1. As$_{3}$GaIn$_{2}$ (space group P3m1, No. 156), (11$\bar{2}$0) surface plane, 4.3 Å thin film: HSE06 conduction band minimum below the vacuum level 3.42 eV
2. CdFeCl4 (space group C2/m), sheet, 2 layers: rev-vdW-DF2 work function Φ 5.73 eV
3. Br$_{6}$GeMg, freestanding sheet: HSE06@PBE conduction band minimum below the vacuum level 5.43 eV
4. PbSeSn$_{2}$Te$_{2}$ (space group P3m1, No. 156), (11$\bar{2}$0) surface plane, 4.4 Å thin film: PBEsol calculated energy band gap 0.98 eV
5. Janus SnSSe (space group P3m1), sheet, 4 layers: HSE06 (remark: doubtful: the run may have ended in a false, metastable or unconverged electronic or spin state) ionization potential 6.79 eV
6. SnGeO4 (space group Pnc2): rev-vdW-DF2 volume 11.0 Å³/atom
7. ordered Ga$_{0.4}$Al$_{0.6}$ (space group Immm, No. 71), (010) surface plane, 6.2 Å thin film: PBEsol calculated energy band gap 0.00 eV
8. AlInS$_{3}$ (space group P6$_{3}$/mmc, No. 194), neutral point defect $\mathrm{Va_{S}}$ (3-fold site), 30-atom host supercell, chemical potentials taken from the elemental phases: PBEsol formation energy 3.07 eV
9. CuIn4 (space group Ccce): PET-MAD-S 1.6 (machine-learned potential) volume 23.2 Å³/atom
10. IrPd (space group R$\bar{3}$m, No. 166), (10$\bar{1}$1) surface plane, 9.5 Å thin film: PBE calculated energy band gap 0.00 eV
11. CsF$_{6}$NaRbSc (space group F$\bar{4}$3m, No. 216), point defect $\mathrm{Sr_{Cs}}$, site fraction 1/4: LDA (remark: doubtful: the k-mesh, or the interpolation on it, may be too coarse) M$_{tot}$ per cell 0.923 μ_B, largest local magnetic moment (spin contribution) 0.175 μ_B
12. barium tin oxide (space group Cmmm, No. 65), neutral point defect $\mathrm{Va_{O}}$ (site 2 of 2), -1.2% biaxial (110) strain, 30-atom supercell, elemental reference states: MACE-MPA-0 (machine-learned potential) formation energy 3.91 eV
13. Al$_{3}$N$_{2}$P (space group Imm2, No. 44), neutral point defect $\mathrm{Va_{P}}$, 30-atom supercell: PBE (remark: doubtful) M$_{tot}$ per cell 0.999 μ_B
14. BRbSe$_{3}$ (space group P2$_{1}$/c, No. 14), (001) surface plane, 11.9 Å thin film: HSE06@PBE calculated energy band gap 2.55 eV
15. SiGe2C (space group P-4m2), Ga substituting for Si, 1 in 8: PBE ΔE$_{sub}$ 0.45 eV
16. Cl$_{6}$InLiRb$_{2}$ (space group Fm$\bar{3}$m, No. 225): LDA calculated energy band gap 2.73 eV
17. ordered Ge$_{0.25}$Sn$_{0.125}$Si$_{0.625}$ (space group R3m, No. 160): GFN1-xTB (tight binding) (remark: doubtful: the cell and its end members may not have kept one structure) mixing enthalpy with respect to R3m GeSi$_{3}$ and R3m GeSn$_{3}$ 51.16 meV/atom
18. ordered ZnS$_{0.8}$Se$_{0.2}$ (space group R3m, No. 160): Stillinger-Weber (force field) (remark: without LO-TO splitting) maximum zone-center phonon frequency (no LO-TO splitting) 467 cm⁻¹
19. zirconium diselenide, freestanding sheet: RPBE conduction band minimum below the vacuum level 4.95 eV
20. hexagonal GaTe (space group P63/mmc), sheet, 2 layers: PBEsol+D3 ionization potential 4.86 eV; vs experiment: GaTe (C2/m): ionisation energy = 4.95 eV
21. Ni (space group Im-3m): r2SCAN volume 10.6 Å³/atom; vs experiment: Ni (Fm-3m): volume = 10.94 Å³/atom (293 K, diffraction)
22. ordered MoS$_{1.5}$Se$_{0.5}$ (space group P3m1, No. 156), point defect $\mathrm{Sb_{S}}$ (site 2 of 3), x_Sb = 8.33%: MS2 calculated maximum gap around the Fermi energy 0.426 eV, calculated energy gap between occupied and unoccupied states 0.000 eV; vs experiment: MoS1.5Se0.5 (alloy, P63/mmc): optical gap = 1.79 eV (1 layer, photoluminescence)
23. ordered Zr$_{0.25}$Ti$_{0.75}$Si (space group Pm, No. 6): PBE a-axis lattice constant 5.099 Å, b 3.687 Å, c-axis lattice parameter 6.673 Å
24. Be2YN2Br (space group P-6m2): PBEsol DOS within ~0.2 eV of E$_{F}$ 0.350 states/eV per atom
25. nickel monosilicide (space group Pmmn, No. 59), (010) surface plane, 4.9 Å thin film: r2SCAN surface energy per unit area 1.80 J/m²
26. TaTe4 (space group P4/mcc): PBE volume 30.5 Å³/atom; vs experiment: TaTe4 (P4cc): volume = 28.89 Å³/atom (diffraction)
27. beta-Si3N4 (space group P63/m), (0001) surface, 7.3 Å film: PBE calculated energy band gap 1.88 eV; vs experiment: bulk Si3N4 (amorphous): band gap = 5.0 eV (298 K)
28. yttrium orthoaluminate (space group R3, No. 146), neutral point defect $\mathrm{Li_{i}}$, 40-atom host supercell, chemical potentials taken from the elemental phases: PBE formation energy 0.16 eV
29. CNZr$_{2}$ (space group P4/mmm, No. 123): PBE a-axis lattice constant 3.290 Å, c-axis lattice parameter 4.648 Å, crystallographic density D$_{x}$ 6.882 g/cc, average nearest-neighbor distance ⟨d$_{NN}$⟩ 2.324 Å, separation of the closest pair of atoms 2.324 Å
30. rock-salt scandium mononitride (space group Fm$\bar{3}$m, No. 225), (001) surface plane, 17.9 Å thin film: LDA work function Φ 3.89 eV
31. diindium pentatelluride (space group Cmc2$_{1}$, No. 36): PET-OMat-S+D3(BJ) (machine-learned potential) E$_{form}$ -0.20 eV per atom; vs experiment: In2Te5 (phase not stated): formation enthalpy = -191.7 kJ/mol
32. ordered Sc$_{0.6}$In$_{0.2}$Al$_{0.2}$N (space group I4mm, No. 107), (110) surface plane, 8.9 Å thin film: PBE (remark: doubtful: it includes the strain energy of another functional's geometry) surface energy per unit area 0.82 J/m²